formula	symmetry	theory	result	lab value
monoclinic Na2PdBr4	C2/m	DD-r2SCANH with spin-orbit coupling	lowest direct band-to-band transition energy minus band gap in DD-r2SCANH 0.17 eV	-
BaAuPb	P-6m2	DFT-LDA	formation energy per atom -0.62 eV/atom	-
tetragonal barium tetrafluoroberyllate (BaBeF4)	I41/a	DD-r2SCANH with spin-orbit coupling	computed bandgap 13.25 eV	-
orthorhombic BaNbO2N	Pmc21	a calculation of effective masses (r2SCAN on HSE06's structure, without spin-orbit coupling)	direction-averaged hole mass 1.28 m_0; DOS effective mass of electrons mde 1.24 m_0; smallest principal value of the conduction-band effective mass tensor 0.71 m_0; electron effective mass in the heaviest direction 2.90 m_0; interband spacing to the next-higher band at the electron band edge 0.34 eV; hole density-of-states effective mass 4.17 m_0	-
monoclinic GaPN2	P21	perturbation theory (r2SCAN)	ε_inf specified in the AMSET settings 5.1	-
rhombohedral NaSbN2	R-3m	r2SCAN meta-GGA	ω_max(Γ) without LO-TO splitting 587 cm-1; wavenumber of the most intense Raman band 587 cm-1; absolute Raman efficiency of the dominant line at wavenumbers greater than 50 cm⁻¹ 792.2 10⁻⁹ per cm and steradian; total Raman dS/dΩ (non-LO modes with ω > 50 cm⁻¹) 808.3 10⁻⁹ per cm and steradian; integrated intensity of the strongest Raman peak relative to the total above 50 cm⁻¹ (LO modes excluded) 98 %	-
trigonal Ce2N2S	P-3m1	r2SCAN meta-GGA	magnetic moment 0.00 μ_B/atom	-
trigonal KSrCu	P-3m1	DFT (PBEsol)	formation energy per atom -0.03 eV/atom	-
cubic elpasolite Cs2KYF6	-	HSE06 hybrid DFT	computed bandgap 8.61 eV	-
orthorhombic TaNbN2Br2	Pmm2	r2SCAN+rVV10	width of the transparency window above the lowest plasmon 0.48 eV; width of the photon-energy range with indefinite permittivity 2.24 eV; chroma C* 31; CIE 1976 lightness (L*) 71; CIELAB red–green component -8; CIE 1976 colour parameter b* 30	-
orthorhombic AgIn2S3Cl	Imm2	r2SCAN meta-GGA	average volume per atom 23.4 Å³ per atom	-
orthorhombic K3In2As3	Cmce	r2SCAN+rVV10	crystal density 3.85 g/cm^3; energy relative to the most stable decomposition products -8 meV atom⁻¹; energy of cohesion 2.75 eV/atom	-
orthorhombic Ga3S4	Pnnm	r2SCAN meta-GGA	crystal density 3.58 g/cm^3; energy relative to the most stable decomposition products 27 meV atom⁻¹; energy of cohesion 3.68 eV/atom	-
trigonal LiNbTeO6	P312	vdW-DF-cx	average volume per atom 12.4 Å³ per atom	-
cubic cesium sodium lanthanum bromide	-	DFT-LDA	TDDFT reflectance at 58.4 nm 4.1 %; TDDFT reflectance at 30.4 nm 0.34 %; 1/α at 58.4 nm (TDDFT) 13.7 nm; 1/α at 30.4 nm (TDDFT) 107.5 nm; ratio of the absorption depth at 30.4 nm to that at 58.4 nm 7.9	-
monoclinic KSbP2S6	Pc	r2SCAN meta-GGA	computed bandgap 2.00 eV	KSbP2S6 (P21): optical gap 2.9 eV (give or take 0.1, at room temperature, by diffuse reflectance, on a powder)